Calculated properties

- rhombohedral cesium hexafluoroosmate(V) in R-3m: WC volume 18.9 Å³ per atom
- Y6Al2N in Fm-3m: DFT-PBEsol volume 23.7 Å³ per atom
- A15 V3Si in Pm-3n, -1% uniaxial strain along [110]: DFT (LDA) volume 12.2 Å³ per atom [experiment: unstrained V3Si (Pm-3n): volume 13.03 Å³/atom (diffraction)]
- monoclinic Hg<sub>3</sub>SbI<sub>3</sub> in Pm: PBEsol+D3(BJ) volume 33.9 Å³ per atom
- rhombohedral VCo<sub>3</sub>Si<sub>4</sub> in R3: GFN1-xTB (tight binding) volume 11.9 Å³ per atom
- tetragonal VRh<sub>2</sub>Pt in P4/mmm: DFT (r2SCAN) volume 13.8 Å³ per atom
- tetragonal BaLaS<sub>2</sub>F in P4/nmm: PET-MAD-S 1.6 (machine-learned potential) volume 26.0 Å³ per atom
- hexagonal AgSrCO3F in P-6m2: DFT (LDA) volume 14.0 Å³ per atom
- trigonal Ba<sub>3</sub>Mg<sub>2</sub>Cu<sub>2</sub>As<sub>4</sub> in P-3m1: Hartree-Fock volume 29.3 Å³ per atom
- cubic SrMgAgBi in F-43m: DFT (LDA) volume 25.3 Å³ per atom
- orthorhombic indium(I) sulfide in Cmcm: DFT (r2SCAN) volume 24.7 Å³ per atom
- tetragonal TaPt in P4/nmm, (100) in-plane biaxial strain of +1.5%: DFT (r2SCAN) volume 16.9 Å³ per atom
- monoclinic zinc metavanadate in C2, (100) in-plane biaxial strain of -0.75%: PET-OMat-S (machine-learned potential) volume 14.3 Å³ per atom
- TaRu2In in Fm-3m: DFT (LDA) volume 15.4 Å³ per atom
- trigonal CdSn<sub>2</sub>Se<sub>2</sub>Te in P3m1, (0001) in-plane biaxial strain of +1.5%: DFT (r2SCAN) volume 27.9 Å³ per atom
- InVO4 in Cmcm: DFT (LDA) volume 13.2 Å³ per atom [experiment: volume 13.53 Å³/atom (diffraction)]
- tetragonal Sr<sub>2</sub>NbO<sub>4</sub> in I4/mmm, 5 GPa: AM05 volume 14.2 Å³ per atom
- rhombohedral InB<sub>3</sub>As<sub>4</sub> in R3m, 10 GPa: HSE12 volume 15.1 Å³ per atom
- orthorhombic Ti<sub>2</sub>NbSn in Cmcm: DFT (r2SCAN) volume 18.0 Å³ per atom
- C40 chromium disilicide in P6<sub>2</sub>22, uniaxial [0001] strain of -3.6%: PET-OMAD-S+D3(BJ) (machine-learned potential) volume 11.0 Å³ per atom [experiment: unstrained CrSi2 (P6422): volume 12.02 Å³/atom (diffraction)]
- zircon dysprosium vanadate: SOGGA volume 13.1 Å³ per atom [experiment: volume 13.34 Å³/atom (diffraction)]
- trigonal MgAu<sub>2</sub>ZnGa in P3m1: BEEF-vdW volume 19.6 Å³ per atom
- ferroelectric LiTaO3 in R3c, +3% uniaxial strain along [0001]: DFT (r2SCAN) volume 10.7 Å³ per atom [experiment: unstrained LiTaO3 (R3c): volume 10.56 Å³/atom (diffraction)]
- NiAs-type scandium monotelluride in P6<sub>3</sub>/mmc, (11-20) in-plane biaxial strain of -1%: DFT (r2SCAN) volume 25.4 Å³ per atom
- Ta2NbV2N5 in P3m1: AM05 volume 9.8 Å³ per atom
- Al2PAs in P3m1: DFT-PBEsol volume 21.6 Å³ per atom
- Ge2Si in P3m1: DFT-PBEsol volume 21.7 Å³ per atom
- trigonal ZrP<sub>2</sub>O<sub>6</sub>F<sub>2</sub> in P-3m1: HSE06+D3(BJ) volume 13.7 Å³ per atom
- tetragonal ZrAl<sub>2</sub>Si in I4/mmm: DFT (r2SCAN) volume 16.6 Å³ per atom
- Hf4PtAg in P4/mmm: hybrid DFT (HSE06) volume 20.2 Å³ per atom
- monoclinic Pt<sub>2</sub>AgAu in P2/m, (001) in-plane biaxial strain of +2%: DFT-PBEsol volume 16.1 Å³ per atom
- monoclinic Zr<sub>6</sub>ScGa<sub>2</sub>P<sub>3</sub> in C2/m: DFT-PBEsol volume 19.7 Å³ per atom